PBE0@PBE predicts that a neutral Hf vacancy (site 2 of 2) in Hf3ZrO8 in P-42m (24-atom cell) has a theoretical widest gap near the Fermi level of 2.982 eV, a theoretical gap between filled and empty levels of 2.599 eV, a net spin moment of the cell of 4 μB and a largest spin moment on one atom of 0.435 μB.
HSE06@PBE gives SnSiO4 in C2221 a theoretical widest gap near the Fermi level of 4.729 eV and a theoretical gap between filled and empty levels of 4.729 eV.
DFT-PBEsol gives Mg incorporated on the Al sublattice (Mg_Al) (site 2 of 2) in GaAlAs₂ in P3m1, no. 156 (sublattice concentration 1/8) a theoretical widest gap near the Fermi level of 0.831 eV and a theoretical gap between filled and empty levels of 0.000 eV.
hybrid DFT (HSE06) gives Cl incorporated on the Se sublattice (Cl_Se) in antifluorite lithium selenide (sublattice concentration 1/16) a theoretical widest gap near the Fermi level of 3.589 eV and a theoretical gap between filled and empty levels of 0.000 eV.
DFT-PBEsol predicts that Sn substituting for Sc in ScIn2AlO6 in R3 (1 in 4) has a theoretical widest gap near the Fermi level of 2.371 eV and a theoretical gap between filled and empty levels of 0.000 eV.
HSEsol predicts that a neutral Sc-on-Ga antisite in GaSc3O6 in R-3 (40-atom cell) has a theoretical widest gap near the Fermi level of 5.949 eV and a theoretical gap between filled and empty levels of 5.949 eV.
DFT (r2SCAN) gives a neutral Te-site vacancy (V_Te) (next to 1 Cd and 3 Zn) in CdZnTe₂ in P3m1, no. 156 (simulation box of 36 atoms) a theoretical widest gap near the Fermi level of 1.597 eV and a theoretical gap between filled and empty levels of 1.597 eV.
DFT-PBEsol gives a neutral N vacancy (site 4 of 4) in GaSc5N6 in P-6m2 (36-atom cell) a theoretical widest gap near the Fermi level of 0.309 eV and a theoretical gap between filled and empty levels of 0.000 eV.
revTPSS predicts that LaY₂AlO₆ in R3, no. 146 has a theoretical widest gap near the Fermi level of 4.098 eV and a theoretical gap between filled and empty levels of 4.098 eV.
HSEsol gives Mo₂SSe₂Te in P3m1, no. 156 a theoretical widest gap near the Fermi level of 0.807 eV and a theoretical gap between filled and empty levels of 0.807 eV.
DFT-PBE predicts that Si substituting for B in CuBS2 in I-42d (1 in 8) has a theoretical widest gap near the Fermi level of 1.654 eV and a theoretical gap between filled and empty levels of 0.000 eV. In experiments on undoped CuBS2 (I-42d), the band gap is 3.61 eV (powder, UV-Vis diffuse reflectance).
PBEsol0 gives Mg2Hg2Se3Te in P3m1 a theoretical widest gap near the Fermi level of 1.305 eV and a theoretical gap between filled and empty levels of 1.305 eV.